Computed values

Q: What does HSEsol give for Ba3Al2As4 (Pnma)?
A: The high-frequency dielectric constant is 8.44, the frequency of the softest optical mode at the Brillouin-zone center is 42 1/cm and the highest zone-centre vibrational frequency including the LO shift is 382 1/cm.

Task: estimate the r2SCAN+rVV10 result for the (001) surface of Mg2CdZn2S5 (I-4m2).
Answer: surface energy γ 0.84 J/m^2

Task: estimate the r2SCAN+rVV10 result for Hg2GeSe4 (I-4).
Answer: lattice thermal conductivity κa at 300 K from r2SCAN BTE calculations 1.19 W/mK, b-axis κl at T = 300 K obtained by solving the BTE with the r²SCAN functional 1.19 W/mK, κL along c at 300 K (r2SCAN-BTE) 0.88 W/mK, phonon mean free path at which the normalized cumulative κL reaches 0.5 (BTE with r2SCAN, T = 300 K) 59.2 nm, mean κ_lat at 300 K with no phonon–isotope scattering (r2SCAN phonon BTE) 1.10 W/mK and 4-phonon to total scattering rate ratio for heat-carrying modes (phonon BTE, r2SCAN, 300 K) 18.5 %

Task: estimate the linear response in r2SCAN result for Y3GaSe2 (Immm).
Answer: electron-phonon coupling strength 0.15

Q: What does r2SCAN+rVV10 give for jeppeite (K2Ti6O13)?
A: The shear modulus G is 61 GPa and the tensile modulus is 158 GPa.
As measured, it has a Young's modulus of 274.4 GPa (single crystal, whisker, along its axis).

Task: estimate the r2SCAN+rVV10 result for Y2ScS3 (P-3m1).
Answer: magnetic moment 0.00 Bohr magnetons per atom

Task: estimate the r2SCAN's bands fitted to HSE06's (with spin-orbit coupling) result for Sr2ZnS3 (Pnma).
Answer: Eg used (HSE06+SOC) 3.32 eV

Task: estimate the r2SCANh result for LaAsTe (Pnma).
Answer: atomic volume 28.8 Å³/atom
When it is measured, the volume is 28.05 Å³/atom (153 K, diffraction).